How well do first-principles methods describe CeFeSi-type GdTiGe?

Volume
- calculated, r2SCAN: 21.46 Å³/atom
- lab: 21.32 Å³/atom (diffraction)